Rh2CaP2 [I4/mmm, No. 139]; GGA-PBE; density 6.442 g/cm³; mean distance to the nearest neighbour 2.479 Å; lattice constant a 4.038 Å; lattice constant c 9.732 Å; mean distance from the Ca site to its 20 nearest neighbours 3.271 Å; vs lab value: a = 4.018, c = 9.655 Å (ThCr2Si2-type collapsed tetragonal, single crystal, X-ray diffraction)
Zn2Mg2SSe3 [P3m1, No. 156], under biaxial strain of +1% in the (0001) plane, other dimensions fixed; PET-MAD-S 1.6 (machine-learned potential); energy relative to the unstrained cell 1.896 meV/atom; mean in-plane stress, positive in tension 1.259 GPa
Ga5InN6 [Cm, No. 8], +2% [100] uniaxial strain; MACE-MPA-0 (machine-learned potential); energy relative to the unstrained cell 3.468 meV/atom; uniaxial stress, positive in tension 4.542 GPa
SnCO4 [P321]; MACE-MPA-0 (machine-learned potential); volume 14.5 Å³/atom
PbTiBa2O6 [Amm2, No. 38], +0.75% equibiaxial strain in (001); r²SCAN; lattice constant a 8.238 Å; lattice constant b 5.995 Å; lattice constant c 5.976 Å; density 7.040 g/cm³; mean distance to the nearest neighbour 2.138 Å; shortest distance from Ti to its first shell of neighbours 1.842 Å
HfCdZnGeO6 [R3, No. 146], +2.25% equibiaxial strain in (0001); HSE; calculated band gap 3.76 eV
ordered Ge0.8Sn0.2 [I-4m2, No. 119]; GGA-PBE; calculated band gap 0.00 eV
fluorite-type SiO2 [Fm-3m]; HSE06@PBE; calculated band gap 3.65 eV; vs lab value: SiO2 (amorphous): band gap 8.9 eV (approximate)
tin monoxide [Pmn2_1, No. 31], pressurized to 3 GPa; rVV10; lattice constant a 3.378 Å; lattice constant b 5.708 Å; lattice constant c 3.661 Å; density 6.339 g/cm³; mean distance to the nearest neighbour 2.166 Å; shortest distance from Sn to its first shell of neighbours 2.166 Å; vs lab value: SnO (tetragonal, P4/nmm) at ambient pressure: density 6.45 g/cm³ (298 K)
wurtzite CdSe [P63mc]; GW (G0W0@LDA); calculated smallest direct gap 1.045 eV; vs lab value: band gap 1.8 eV (295 K)
titanium orthosilicate [F-43m, No. 216], at the lattice parameters of ZrSiO4; GGA-PBEsol; shear modulus (Hill average) 33.11 GPa; Young's modulus (Hill average) 84.97 GPa; elastic constant C11 97.94 GPa; elastic constant C12 49.01 GPa; elastic constant C44 40.55 GPa
AsPSe3 [C2/m, No. 12]; PET-OMAD-S+D3(BJ) (machine-learned potential); bulk modulus 49 GPa
SnPdZr [F-43m, No. 216]; MACE-MPA-0+D3(BJ) (machine-learned potential); bulk modulus 129 GPa
Ti3SrBa2O9 [P4mm, No. 99], +2.4% equibiaxial strain in (001); r²SCAN; calculated band gap 2.10 eV
ThPt2 [Fd-3m], on the lattice of ThIr2; r²SCAN; Poisson's ratio (Hill average) 0.330; longitudinal speed of sound in a polycrystal 4.376 km/s; transverse speed of sound in a polycrystal 2.205 km/s; elastic Debye temperature 276.6 K
Bi2CrS2Te2, sheet, both in-plane lattice constants changed by +4.5%; GGA-PBE (remark: doubtful); work function 4.33 eV
HfMg2GeO6 [R3, No. 146], +2.25% equibiaxial strain in (0001); HSE06@PBE; calculated smallest direct gap 4.992 eV
ordered WGe0.5Si1.5 [P2/m, No. 10]; GGA-PBEsol; volume 13.8 Å³/atom
BiSbSe2Te, sheet; HSE; electron affinity 4.78 eV
titanium [P6/mmm, No. 191]; GGA-PBE; lowest optical phonon at the zone centre (negative if imaginary) 137.7 cm⁻¹
SnGe3Te4 [Pm]; SevenNet-l3i5 (machine-learned potential); volume 29.9 Å³/atom
NiCdCl4 [C2/m, No. 12], -2.4% [010] uniaxial strain; DFT-LDA; volume 19.9 Å³/atom
AlGa2InO6 [R3, No. 146]; r2SCAN+D3(BJ); calculated band gap 3.04 eV
MnFeLiO4 [Imma, No. 74]; r²SCAN; calculated band gap 0.00 eV
Pb5NiHf [P4/mmm, No. 123]; GGA-PBE; volume 26.1 Å³/atom
zinc-blende gallium antimonide [F-43m, No. 216], +1.5% equibiaxial strain in (001); vdW-DF2; energy relative to the unstrained cell 2.596 meV/atom; mean in-plane stress, positive in tension 0.814 GPa
Al3Co2Ag [P2/m, No. 10]; r²SCAN; density 6.484 g/cm³; mean distance to the nearest neighbour 2.454 Å; lattice constant a 4.271 Å; lattice constant b 2.835 Å; lattice constant c 6.513 Å; β of the conventional cell 95.02 °
SnZnCTe [I2_12_12_1, No. 24]; PET-OMat-S (machine-learned potential); volume 22.4 Å³/atom
Sn2NiCo [Pmm2, No. 25], +2.4% [100] uniaxial strain; MACE-MPA-0 (machine-learned potential) (remark: doubtful: it relaxed to a cell whose proportions differ from the given one's by over 8%); energy relative to the unstrained cell 0.677 meV/atom; uniaxial stress, positive in tension 0.568 GPa
delafossite CoPdO2 [R-3m, No. 166]; GGA-PBE (remark: doubtful: it includes the strain energy of another functional's geometry); energy of formation -0.82 eV/atom
Ni7PdSi8 [Cm, No. 8]; GGA-PBEsol; shortest distance from Ni to its first shell of neighbours 2.250 Å; longest distance from Ni to its first shell of neighbours 2.716 Å
defect chalcopyrite Al2CdTe4, -3% equibiaxial strain in (001); HSE; calculated smallest direct gap 2.772 eV